Within r2SCAN+rVV10, CaIn2Se4 (space group Fd-3m) is found to have a volume of 28.2 A^3/atom.

K2MgSi2N4 (space group C222) was studied in hybrid DFT (HSE06), where its calculated bandgap energy equals 3.85 eV.

Within DFT (r2SCAN), Cu2LuRhS4 (space group Pmc21) is found to have a density of 6.30 g/cc, a decomposition energy ΔEd (compound minus competing phases) of 86 meV/atom and an E_coh of 4.62 eV/atom.

RbXeF5 (space group Cm) was studied in DFT (r2SCAN), where its ΔEf equals -1.41 eV/atom.

Within DFT (LDA), Ba2BC2N2(CN) (space group Cm) (compare: mixture) is found to have a LDA equilibrium volume of 17.27 A^3/atom and a LDA-calculated formation enthalpy ΔHf at 0 K of -0.420 eV/atom.

IrO2 (space group Pa-3) was studied in DFT (r2SCAN), where its volume equals 9.7 A^3/atom. Measurements on IrO2 (P42/mnm) find a volume of 10.68 Å³/atom (diffraction).

Within DFT (r2SCAN), Ba2Cu2LaO8Ta (space group P4/mmm) is found to have a maximum local magnetic moment of 0.51 μB, a μ_0M_s of 0.00 T and a magnetic energy difference ΔE = E_other − EFM (lowest-energy other order) of -73 meV per magnetic atom.

Eu2H2Se (space group P-3m1) was studied in DFT-PBE, where its ΔEf equals -1.15 eV/atom.

Within HSE06, on the structure from HSEsol, of the electrons alone, at long wavelengths, B6Be5Ga4S20 (space group I-4) is found to have a refractive index from the HSE06 hybrid functional of 2.411 and a HSE06 birefringence of 0.061.

Ti3Sn (space group Pm-3m) was studied in DFT (r2SCAN), where its maximum local magnetic moment equals 1.07 μB, its μ_0M_s equals 0.63 T, its absolute spin polarisation at the Fermi level equals 54 % and its magnetic energy difference ΔE = E_other − EFM (lowest-energy other order) equals 15 meV per magnetic atom.

AsFeMg (space group Pnma) was studied in DFT (r2SCAN), where its density equals 5.33 g/cc, its decomposition energy ΔEd (compound minus competing phases) equals 121 meV/atom, its E_coh equals 3.43 eV/atom and its electronic density of states at the Fermi level N(EF) equals 0.39 per eV per atom.

Co2LaZn2 (space group I4/mmm) was studied in DFT-PBE, where its calculated bandgap energy equals 0.00 eV.

Within r2SCAN+rVV10, GeI2La2 (space group R-3m) is found to have an E_exfol of 12.5 meV/Å².

Within DFT-PBE, TbMg7 (space group Im-3m) is found to have an elastic shear modulus of 24 GPa and a Young's modulus (Y) of 59 GPa.

LiCaSb (space group F-43m) was studied in r2SCAN+rVV10, where its magnetization M equals 0.00 μ_B/atom.

HfMg2O6Ti (space group R3) was studied in r2SCANh, where its magnetization M equals 0.00 μ_B/atom.

BaIrP (space group P213) was studied in DFT (r2SCAN), where its bulk modulus K equals 101 GPa.

Within DFT (r2SCAN), K2Nb2S9Zn3 (space group P1) is found to have a ΔEf of -1.10 eV/atom.

Within DFT (r2SCAN), Ni4CuZnSi2 (space group P4/mmm) is found to have a magnetization M of 0.00 μ_B/atom.

Within DFT (r2SCAN), BaFe4P4Rb (space group Cmmm) is found to have a density of 4.82 g/cc, a decomposition energy ΔEd (compound minus competing phases) of 5 meV/atom, an E_coh of 4.14 eV/atom and an electronic density of states at the Fermi level N(EF) of 0.65 per eV per atom.

Ca2EuNSb (space group P4/mmm) was studied in DFT (r2SCAN), where its density equals 5.15 g/cc, its E_coh equals 3.99 eV/atom and its electronic density of states at the Fermi level N(EF) equals 0.386 per eV per atom.

Within derived from the RPA on formation and cohesion (on PBEsol's orbitals), CuInGeS4 (space group I-4) is found to have a RPA formation energy per S atom of -0.93 eV.

Within r2SCAN+rVV10, CsSmMnSe3 (space group Cmcm) is found to have a density of 5.13 g/cc and a decomposition energy ΔEd (compound minus competing phases) of -2 meV/atom.

Cr3Re (space group Pm-3n) was studied in DFT-PBE, where its volume equals 12.7 A^3/atom.

BaMn3O4 (space group Ama2) was studied in r2SCAN+U, where its volume equals 15.4 A^3/atom.

K3Cu3P2 (space group R-3m) was studied in HSEsol, where its calculated Eg (direct) equals 2.02 eV, its density equals 3.36 g/cc and its decomposition energy ΔEd (compound minus competing phases) equals -55 meV/atom.

B4EuRe (space group Cmmm) was studied in DFT (r2SCAN), where its density equals 9.88 g/cc, its E_coh equals 6.22 eV/atom and its electronic density of states at the Fermi level N(EF) equals 0.38 per eV per atom.

CaF5Ti (space group C2/c) was studied in DFT-PBE, where its volume equals 15.4 A^3/atom. Experimentally, it has a volume of 14.94 Å³/atom (293 K, diffraction).

Ba2Cu8S7 (space group I-4m2) was studied in DFT (r2SCAN), where its volume equals 17.8 A^3/atom.

Within DFT (r2SCAN), F6Li2RbY (space group P2/c) is found to have a volume of 12.0 A^3/atom.

Within DFT (r2SCAN), La8Te3I8 (space group R-3m) is found to have a volume of 41.4 A^3/atom.

B6LuTa2 (space group P6/mmm) was studied in DFT (r2SCAN), where its density equals 11.62 g/cc, its E_coh equals 7.18 eV/atom and its electronic density of states at the Fermi level N(EF) equals 0.20 per eV per atom.